Calculated properties

crystal; symmetry; experiment; functional; remark; result
brownmillerite Ca2Fe2O5; -; ordered moment = 4.5 μB (for Fe, 4.2 K); HSE06 hybrid DFT; -; spin moment of Fe 3.94 μB
Cs2SnI6; Fm-3m; volume = 43.67 Å³/atom (293 K, diffraction); rVV10; -; volume 44.0 Å³ per atom
KSb5S8; Pc; -; r2SCAN0; -; "lattice constant a 8.329 Å; lattice constant b 19.844 Å; lattice constant c 12.374 Å; cell angle β 131.36 degrees"
BaGd2CuO5; Pnma; -; r2SCAN+U; in its own antiferromagnetic order; net moment 0.00 μB per atom
rock-salt AgBr; Fm-3m; formation enthalpy = -100.6 kJ/mol (rock-salt, 298 K); r2SCAN+D4; -; energy of formation -0.44 eV per atom
Sr2CuO2Br2; I4/mmm; -; BLYP; it relaxed far from the starting structure; spin moment of Cu 0.00 μB
full-Heusler Ni2HfSn; Fm-3m; volume = 15.19 Å³/atom (diffraction); B3LYP; -; volume 15.7 Å³ per atom
Tl2Cu2SnS4; Ibam; volume = 22.58 Å³/atom (175 K, diffraction); MS2; -; volume 22.6 Å³ per atom
rock-salt RbI; -; C44 = 2.8 GPa (rock-salt); HSE06 hybrid DFT; -; "elastic constant C33 23.2 GPa; elastic constant C44 3.1 GPa; elastic constant C66 3.1 GPa"
UO2; Fm-3m; bulk modulus = 202.1 GPa; r2SCAN+U, Reuss's bound at 300 K; -; bulk modulus 193 GPa
1T-PtS2; P-3m1; formation enthalpy = -26.7 kcal/mol (CdI2 type, 298 K); r2SCAN meta-GGA; -; energy of formation -0.45 eV per atom
delta-AlO(OH); Pmn21; a = 2.83 Å (single crystal, 295 K, single-crystal X-ray diffraction, on the paper's own axes); BEEF-vdW; -; "lattice constant a 2.861 Å; lattice constant b 4.313 Å; lattice constant c 4.803 Å"